Simulation summary

We ran PET-OMAD-S (machine-learned potential) on stishovite (SiO2) and found that its isotropic shear modulus μ (Hill approximation) is 203.4 GPa, its Hill-averaged Young's modulus is 491.7 GPa, its stiffness matrix element C11 is 401.3 GPa, its stiffness matrix element C12 is 190.9 GPa, its stiffness matrix element C13 is 179.9 GPa and its stiffness matrix element C33 is 687.0 GPa. When it is measured, the shear modulus is 220 GPa (stishovite), the Young's modulus is 531 GPa (ultrasonic sound velocities), the C11 is 453 GPa (stishovite (rutile structure), 298 K), the C12 is 211 GPa (stishovite (rutile structure), 298 K), the C13 is 203 GPa (stishovite (rutile structure), 298 K) and the C33 is 776 GPa (stishovite (rutile structure), 298 K).

When antiperovskite Sc3InC (Pm-3m) is calculated with DFT (PBEsol), the cell length a is 4.506 angstrom, the theoretical density is 4.751 g/cm^3, the mean nearest-neighbour distance is 2.439 angstrom and the average distance d_avg from In to the 12 nearest atoms is 3.186 angstrom. In the lab, it shows a = 4.54 Å (powder).